DFT results

r²SCAN0 predicts that 2H-aluminum phosphide (pressure: 3 GPa) has a calculated Eg of 3.55 eV. Experimentally, AlP (zincblende, F-43m) at ambient pressure has a band gap of 2.41 eV (298 K, indirect).
DFT (r2SCAN) gives HfVNi2Ge4 (P4mm) (cell parameters taken from HfTiNi2Ge4) a calculated Eg of 0.00 eV.
DFT-PBEsol gives La2Pd2O5 (P42/m) (applied [001]–[110] shear of +1.5%) a calculated Eg of 1.22 eV.
hybrid DFT (HSE06) gives MgZn4SSe4 (I-4m2) a calculated Eg of 2.69 eV.
rev-vdW-DF2 predicts that V2WSi2 (P4/mbm) has a calculated Eg of 0.00 eV.
DFT-PBEsol gives InAl5As3P3 (P3m1) (-3% biaxial (0001) strain at constant perpendicular cell length) a calculated Eg of 0.17 eV.
DFT-PBEsol gives CaYPt4In2 (P-6m2) a calculated Eg of 0.00 eV.
hybrid DFT (HSE06) gives AgCu2Al (P-6m2) a calculated Eg of 0.00 eV.
r²SCAN50 predicts that Ba2Ag5LaSe5S (Cm) (-0.5% biaxial strain in the (010) plane) has a calculated Eg of 4.42 eV.
hybrid DFT (HSE06) predicts that YAgSSe (Cmm2) has a calculated Eg of 1.85 eV.
HISS gives Ga3Al2N4P (Cm) ((010) in-plane biaxial strain of +1%) a calculated Eg of 1.75 eV.
optB88-vdW predicts that zinc-blende GaN (F-43m) has a calculated Eg of 1.70 eV. As measured, it has a band gap of 3.24 eV (zincblende, 300 K, direct).
hybrid DFT (HSE06) predicts that tetragonal YC2 (I4/mmm) (-2% biaxial strain in the (001) plane) has a calculated Eg of 0.00 eV. In the lab, unstrained YC2 (I4/mmm) shows a band gap of 0 eV (a metal, no gap).
M08-SO predicts that LaHTeSe (Pm) has a calculated Eg of 4.18 eV.
hybrid DFT (HSE06) predicts that In2S2Se (I41md) has a calculated Eg of 2.70 eV.
rVV10 gives SrZnNiSi2N (F222) a calculated Eg of 0.00 eV.